Calculated properties

HgZnSTe in #156, substitutional Ga impurity at the Hg site (next to 4 S), 1 in 8 | PBEsol | cell length a 4.232 Å | c lattice constant 13.66 Å | average bond length at the dopant site (4 nearest neighbors) 2.355 Å | lattice volume change on a per-atom basis -0.660 %
vanadium(III) oxybromide, 2D sheet | PBE | cell length a 3.435 Å | b lattice parameter 3.803 Å | average nearest-neighbour interatomic distance 2.150 Å | thickness between the outermost atoms 5.429 Å | average distance d_avg from V to the 4 nearest atoms 2.043 Å
Li2TaNbO6 (lithium tantalum niobium oxide) in #146, substitutional Mo impurity at the Nb site, 1 in 4 | PBEsol | cell length a 5.133 Å | c lattice constant 13.77 Å | average bond length at the dopant site (6 nearest neighbors) 1.957 Å | lattice volume change on a per-atom basis -0.386 %
ZrTi3Si8 (zirconium titanium silicide) in #8, substitutional Nb impurity at the Ti site (site 2 of 2), 1 in 6 | PBEsol | cell length a 7.131 Å | b lattice parameter 7.196 Å | c lattice constant 7.096 Å | average bond length at the dopant site (10 nearest neighbors) 2.685 Å | lattice volume change on a per-atom basis 0.528 %
Fe2AsI in #99, substitutional Sn impurity at the As site, 25% Sn | rev-vdW-DF2 | cell length a 3.584 Å | c lattice constant 6.281 Å | average bond length at the dopant site (4 nearest neighbors) 2.636 Å | lattice volume change on a per-atom basis 2.156 %
rock-salt SnSe in Fm-3m | PBEsol | cell length a 5.951 Å | mass density 6.229 g/cm3 | average nearest-neighbour interatomic distance 2.976 Å | separation of the closest pair of atoms 2.976 Å; vs expt.: a = 6.02 Å (cF8); SnSe (orthorhombic, Pnma): density = 6.179 g/cm³ (300 K)
SnGeSb4Te8 in #166, substitutional As impurity at the Te site (site 4 of 4), 12.5% As | rev-vdW-DF2 | cell length a 4.279 Å | c lattice constant 81.08 Å | average bond length at the dopant site (6 nearest neighbors) 2.888 Å | lattice volume change on a per-atom basis -4.681 %
WC-type niobium nitride in #187 | PBEsol | cell length a 2.934 Å | c lattice constant 2.855 Å | mass density 8.342 g/cm3 | average nearest-neighbour interatomic distance 2.215 Å | separation of the closest pair of atoms 2.215 Å; vs expt.: a = 2.94, c = 2.79 Å (diffraction); NbN (phase not stated): density = 8 g/cm³
cubic perovskite cesium tin bromide | r2SCAN | cell length a 5.827 Å | mass density 4.123 g/cm3 | average nearest-neighbour interatomic distance 3.155 Å | average distance d_avg from Sn to the 6 nearest atoms 2.914 Å; vs expt.: a = 5.785 Å (cubic perovskite, powder XRD)
CdI2-type ferrous chloride | rev-vdW-DF2 | cell length a 3.472 Å | c lattice constant 5.819 Å | mass density 3.464 g/cm3 | average nearest-neighbour interatomic distance 2.449 Å | mean spacing of neighbouring layers 5.819 Å; vs expt.: FeCl2 (lawrencite, R-3m): density = 3.16 g/cm³ (specific gravity)
cupric oxide in #131 | PBEsol | cell length a 2.891 Å | c lattice constant 5.103 Å
Ti5Al2C3 MAX phase, substitutional B impurity at the C site (site 1 of 2), 11.1% B | PBE | cell length a 3.083 Å | c lattice constant 48.81 Å | average bond length at the dopant site (6 nearest neighbors) 2.185 Å | lattice volume change on a per-atom basis 1.004 %
Sn5Ge3Si2 in #8 | PBE | cell length a 14.40 Å | b lattice parameter 4.335 Å | c lattice constant 10.64 Å | conventional unit cell angle β 119.4 °
MgBr2, sheet | LDA | cell length a 3.757 Å | average nearest-neighbour interatomic distance 2.635 Å | thickness between the outermost atoms 2.993 Å | average distance d_avg from Br to the 3 nearest atoms 2.635 Å
Ag3AsO4 in P-43n, Sn substituting for As, 1 in 4 | PBE | cell length a 6.237 Å | average bond length at the dopant site (4 nearest neighbors) 1.994 Å | lattice volume change on a per-atom basis 0.292 %
Ba4MgZnAs4 in I222, Cs substituting for Ba, 25% Cs | PBE | cell length a 6.652 Å | b lattice parameter 7.150 Å | c lattice constant 13.98 Å | average bond length at the dopant site (8 nearest neighbors) 3.583 Å | lattice volume change on a per-atom basis 3.661 %
C15 Au2Na | r2SCAN | cell length a 7.851 Å; vs expt.: a = 7.81 Å (Cu2Mg type (C15))
Cd2MgZnTe4 (cadmium magnesium zinc telluride) in #82, substitutional Al impurity at the Cd site (site 2 of 2), 1 in 8 | PBE | cell length a 6.522 Å | c lattice constant 12.80 Å | average bond length at the dopant site (4 nearest neighbors) 2.735 Å | lattice volume change on a per-atom basis -0.228 %
Hf4TiN5 (hafnium titanium nitride) in #166, substitutional C impurity at the N site (site 3 of 3), 6.67% C | PBE | cell length a 3.181 Å | c lattice constant 38.82 Å | average bond length at the dopant site (6 nearest neighbors) 2.188 Å | lattice volume change on a per-atom basis 0.480 %
LiLa4AuO8 (lithium lanthanum gold oxide) in #65 | PBEsol | cell length a 5.707 Å | b lattice parameter 12.35 Å | c lattice constant 5.707 Å; vs expt.: a = 5.762, b = 12.466, c = 5.768 Å (diffraction, on the paper's own axes)
intermetallic Fe2Pt3Ni3 in #25 | PBEsol | cell length a 3.644 Å | b lattice parameter 5.292 Å | c lattice constant 5.242 Å
In2GaAl2P5 (indium gallium aluminum phosphide) in #160, substitutional Zn impurity at the In site (site 1 of 2), 1 in 8 | PBEsol | cell length a 3.948 Å | c lattice constant 48.79 Å | average bond length at the dopant site (4 nearest neighbors) 2.345 Å | lattice volume change on a per-atom basis -1.516 %
6H-germanium carbide, substitutional B impurity at the Ge site (site 3 of 3), 1 in 18 | PBE | cell length a 3.233 Å | c lattice constant 15.88 Å | average bond length at the dopant site (4 nearest neighbors) 1.760 Å | lattice volume change on a per-atom basis -2.675 %
intermetallic BaAl4 in #139, under +1.5% of biaxial strain in the (001) plane | LDA | cell length a 4.544 Å | c lattice constant 11.08 Å; vs expt.: unstrained BaAl4 (body-centred tetragonal BaAl4 type, I4/mmm): a = 4.566, c = 11.278 Å
rutile-type ruthenium dioxide, substitutional Ir impurity at the Ru site, 1 in 8 | PBEsol | cell length a 4.467 Å | c lattice constant 3.105 Å | average bond length at the dopant site (6 nearest neighbors) 1.979 Å | lattice volume change on a per-atom basis 0.384 %
scandium tantalate in #7 | PBEsol | cell length a 5.011 Å | b lattice parameter 5.074 Å | c lattice constant 5.141 Å
silver zinc tin sulfide in #31, substitutional As impurity at the S site (site 1 of 3), 1 in 16 | r2SCAN | cell length a 7.794 Å | b lattice parameter 7.189 Å | c lattice constant 6.615 Å | average bond length at the dopant site (4 nearest neighbors) 2.538 Å | lattice volume change on a per-atom basis 0.849 %
WMoN2 (tungsten molybdenum nitride) in #156, substitutional S impurity at the N site (site 1 of 8), 12.5% S | r2SCAN | cell length a 2.873 Å | c lattice constant 23.74 Å | average bond length at the dopant site (6 nearest neighbors) 2.498 Å | lattice volume change on a per-atom basis 4.975 %
half-Heusler niobium iron antimonide, substitutional Zr impurity at the Nb site, 12.5% Zr | PBE | cell length a 5.977 Å | average bond length at the dopant site (4 nearest neighbors) 2.647 Å | lattice volume change on a per-atom basis 1.079 %
InGa2Al3P6 (indium gallium aluminum phosphide) in #8, substitutional Zn impurity at the Ga site, 1 in 6 | PBEsol | cell length a 6.773 Å | b lattice parameter 11.69 Å | c lattice constant 6.775 Å | average bond length at the dopant site (4 nearest neighbors) 2.342 Å | lattice volume change on a per-atom basis -0.216 %
SnSiGe2 in #8 | PBEsol | cell length a 13.62 Å | b lattice parameter 4.116 Å | c lattice constant 11.69 Å | mass density 4.905 g/cm3 | average nearest-neighbour interatomic distance 2.480 Å | conventional unit cell angle β 115.1 °
Na2MgCl4 (sodium magnesium chloride) in #55 | PBEsol | cell length a 6.871 Å | b lattice parameter 11.78 Å | c lattice constant 3.787 Å | mass density 2.297 g/cm3 | average nearest-neighbour interatomic distance 2.572 Å | separation of the closest pair of atoms 2.456 Å